Calculated properties

[PET-OMat-S (machine-learned potential)] monoclinic Hf2Ir6Pt3Zr (No. 12), +0.75% biaxial strain in the (001) plane: volume = 16 Å³ per atom
[r²SCAN-L] trigonal F6LiRhSr (No. 149): volume = 14 Å³ per atom
[DFT-PBEsol] monoclinic Ag2GeHgSSe3 (No. 8), -0.5% biaxial strain in the (001) plane: volume = 25 Å³ per atom
[rSCAN] hexagonal AsRhSr (No. 194): volume = 23 Å³ per atom
[DFT-PBEsol] In2GaAsSb2 (Imm2): volume = 30 Å³ per atom
[r²SCAN+SOC] rhombohedral BaRh2Sn (No. 166), +1.5% uniaxial strain along [0001]: volume = 26 Å³ per atom
[DFT-r2SCAN] tetragonal ClFSn (No. 129): volume = 20 Å³ per atom; vs experiment: ClFSn (Pnma): volume = 22.59 Å³/atom (diffraction)
[LAK] trigonal Lu3N4Zr2 (No. 164): volume = 15 Å³ per atom
[DFT-PBEsol] CsRbGa2S4 (C2): volume = 29 Å³ per atom
[MACE-MPA-0 (machine-learned potential)] CsK4ClI4 (Immm): volume = 46 Å³ per atom
[DFT-PBEsol] orthorhombic CaMg2Te3 (No. 71): volume = 28 Å³ per atom
[SevenNet-l3i5 (machine-learned potential)] TiOsTl2 (F-43m): volume = 20 Å³ per atom
[PET-OMAD-S (machine-learned potential)] cubic MgOSe (No. 198): volume = 15 Å³ per atom
[SCAN+rVV10] Cs2SiS3 (C2/m), -0.75% uniaxial strain along [010]: volume = 32 Å³ per atom
[rev-vdW-DF2] hexagonal BrHIY (No. 186): volume = 24 Å³ per atom
[DFT (LDA)] zinc-blende ZnS (F-43m): volume = 19 Å³ per atom; vs experiment: volume = 19.84 Å³/atom (diffraction)
[MACE-MPA-0 (machine-learned potential)] tetragonal TeTi (No. 109): volume = 21 Å³ per atom; vs experiment: TeTi (P63/mmc): volume = 20.34 Å³/atom (diffraction)
[DFT-PBEsol] tetragonal ordered LaAs0.5Sb0.5 (No. 123): volume = 31 Å³ per atom
[LAK] ZrNi2Cu (I4/mmm): volume = 14 Å³ per atom
[DFT-PBEsol] trigonal F3FrK2 (No. 164), -1.2% uniaxial strain along [0001]: volume = 22 Å³ per atom
[HISS] tetragonal RuY3Zn2 (No. 123): volume = 22 Å³ per atom
[DFT (LDA)] cubic F6LiSb (No. 225): volume = 14 Å³ per atom
[DFT-PBEsol] trigonal Cd2HgMg3Te6 (No. 156): volume = 34 Å³ per atom
[DFT (LDA)] hexagonal CuLa2LiSi2 (No. 187): volume = 21 Å³ per atom
[DFT-PBEsol] cubic NTi4 (No. 221): volume = 14 Å³ per atom
[MEAM (force field)] orthorhombic CoCr3 (No. 47): volume = 12 Å³ per atom
[SCAN+rVV10] tetragonal CoIr8Ru (No. 83): volume = 13 Å³ per atom
[DFT-r2SCAN] triclinic KS3Sn (No. 2): volume = 28 Å³ per atom
[DFT-r2SCAN] monoclinic ordered Y2In1.5Ga0.5Se (No. 6), +0.8% uniaxial strain along [010]: volume = 25 Å³ per atom
[DFT-r2SCAN] rhombohedral B4InNP4 (No. 160): volume = 13 Å³ per atom
[DFT-HSE06] orthorhombic AgO2Pd (No. 47): volume = 14 Å³ per atom
[optB88-vdW] CdZn4Se2Te3 (R3m): volume = 29 Å³ per atom